Formula  Space group  Case  Functional  Remark  Atomic volume [Å3/atom]  experiment
MgAg2ZrSe4  I-4  +2.4% isotropic strain within the (001) plane  CHGNet 0.3.0+D3(BJ) (machine-learned potential)  -  27.2  -
HfNbMnFe  F-43m  -  PBEsol  -  14.4  -
BaRhO6Br  P312  -  LAK  -  14.9  -
CrRh2Te4  C2/m  -  PET-OMat-S (machine-learned potential)  -  23.2  -
CrMn3Ni2  Amm2  +2.4% isotropic strain within the (001) plane  r2SCAN  -  10.8  -
FeNiMn2O6  R3  -  r2SCAN  not the ground state  9.6  -
KNp2Se6  Immm  -  SevenNet-l3i5 (machine-learned potential)  -  27.8  volume = 26.72 Å³/atom (296 K, diffraction)
Cs3NbO4  Imm2  +0.75% isotropic strain within the (001) plane  vdW-DF  -  27.9  -
AuAlSiSe4  I-4  -  HSE06  -  24.3  -
ZrPdCuIn  F-43m  -  PET-OMat-S (machine-learned potential)  -  17.4  -
Sc2In2P3F3  C2  -1.5% strain applied along the [010] axis  HSE06  -  20.5  -
Ag2CdSiSe3Te  Cm  under 0.5 GPa pressure  HSE06  -  27.0  -
PtCo3Pd  Imm2  -  MACE-MPA-0 (machine-learned potential)  -  13.0  -
cesium hexaiodotellurate  Fm-3m  -  optB88-vdW  -  46.0  -
Ba3As2Sb  P-62m  -1.2% biaxial strain in the (10-10) plane  r2SCAN  -  38.4  -
rubidium lead tribromide  R-3c  -  r2SCAN  -  39.4  -